formula; space group; system; experiment; functional; remark; result
AuInTe₂; P3m1, No. 156; (11-20) facet, 6.8 Å thick film; -; DFT-LDA; -; electron affinity 4.46 eV
CSi₃; P-4m2, No. 115; neutral antisite Si on the C sublattice, simulation box of 32 atoms; -; r2SCAN meta-GGA; -; density of states within about 0.4 eV of the Fermi level 0.087 states/eV per atom
KO₃Cl phase II; R3m, No. 160; -; -; r2SCAN meta-GGA; -; mean electron effective mass 1.10 electron masses
Cr₂NCl; P3m1, No. 156; (11-20) facet, 6.3 Å thick film; -; DFT (PBE); doubtful; calculated band gap 0.00 eV
Ga₄PAs₃; Pmm2, No. 25; -; Ga4PAs3 (alloy, F-43m): band gap 1.72 eV (film, photoluminescence); PBE+D3(BJ); -; "calculated widest gap near the Fermi level 0.859 eV; calculated gap between filled and empty levels 0.859 eV"
Pd; -; (0 0 1) facet, 11.7 Å thick film; Pd (Fm-3m): work function 5.12 eV (given as minus the chemical potential of the bulk metal); r2SCAN meta-GGA; -; work function 5.09 eV
SrSnCO; P3m1, No. 156; -; -; DFT (PBEsol); -; "lattice constant a 3.742 Å; lattice constant c 6.150 Å"
In₂Ga₄AsN₅; Cm, No. 8; -; -; PBE+D3; -; density of states within about 0.4 eV of the Fermi level 0.058 states/eV per atom
MgLu; -; (11-20) surface slab, around 10 Å in thickness; -; PW91; -; calculated band gap 0.00 eV
RuTe₂; Pa-3, No. 205; -; band gap 0.39 eV (single crystal, optical absorption); r2SCAN meta-GGA; -; "calculated widest gap near the Fermi level 0.234 eV; calculated gap between filled and empty levels 0.119 eV"
VSi; Amm2, No. 38; (0 1 0) facet, 10.5 Å thick film; -; DFT (PBE); -; work function 4.10 eV
BC₃₁; -; two-dimensional (2D) nanosheet; -; DFT (PBEsol); doubtful; largest spin moment on one atom 0.016 μB